{"compound": "Pd8Pb", "space_group": "I4/mmm", "method": "DFT (r2SCAN)", "volume [Å^3/atom]": 15.7}
{"compound": "V54N", "space_group": "No. 115", "system": "spin-paired calculation", "method": "DFT (r2SCAN)", "volume [Å^3/atom]": 13.2}
{"compound": "MnCo5Al2", "space_group": "P4/mmm", "method": "DFT (r2SCAN)", "volume [Å^3/atom]": 11.4}
{"compound": "K2GeSe3", "space_group": "No. 2", "method": "r2SCAN+rVV10", "volume [Å^3/atom]": 30.7}
{"compound": "zinc monoxide (ZnO)", "method": "hybrid DFT (HSE06)", "volume [Å^3/atom]": 11.9, "expt.": "volume = 11.80 Å³/atom (diffraction)"}
{"compound": "V2NaO4", "space_group": "No. 59", "method": "r2SCAN+U", "volume [Å^3/atom]": 11.9, "expt.": "V2NaO4 (C2/c): volume = 11.58 Å³/atom (293 K, diffraction)"}
{"compound": "TbSeBr", "space_group": "No. 59", "method": "rev-vdW-DF2", "volume [Å^3/atom]": 30.8}
{"compound": "CuRhZr2", "space_group": "No. 11", "method": "DFT (r2SCAN)", "volume [Å^3/atom]": 17.9}